In the lab, NbZn2 (P63/mmc) shows a volume of 15.02 Å³/atom (diffraction). With MS-PBEl, we obtain for NbZn₂ (I4/mmm, tetragonal) an average volume per atom of 15 Å3/atom.
With HSE06, we obtain for RbTe (P-62m) an electron effective mass of 0.27 m_e.
Calculations on Sr₂NiO₃F (P4/nmm, tetragonal) with r2SCAN yield an average DOS within approximately ±0.4 eV of the Fermi level of 0.225 states/eV per atom, a spin polarization near EF of 52.93 %, a polycrystalline shear modulus in the Voigt-Reuss-Hill approximation of 56.59 GPa, a Young's modulus (Voigt–Reuss–Hill average) of 145.5 GPa, a C11 of 197.6 GPa and a C12 of 76.95 GPa.
Calculations on Rb₃VTe₄ (I-43m, cubic) (on the lattice of K3VTe4) with PET-OMAD-S (machine-learned potential) yield a C11 of 39.60 GPa, a C12 of 12.75 GPa and a C44 of -0.04 GPa.
Calculations on FePdAs (P4/nmm, tetragonal) with revTPSS yield an average DOS within approximately ±0.2 eV of the Fermi level of 0.796 states/eV per atom, a spin polarization near EF of -24.05 % and a largest atomic spin magnetic moment of 2.512 μ_B.
Calculations on SnF4 (C2/c) (at 3 GPa) with HISS yield a calculated Eg (direct) of 6.792 eV.
With SevenNet-l3i5 (machine-learned potential), we obtain for ScGaAl2N4 (Cm) a formation energy per atom of -1.2 eV atom⁻¹.
Calculations on Pb₂CdI₆ (P-31m, trigonal) with LDA yield a hole effective mass (harmonic mean over directions) of 0.580 m_e.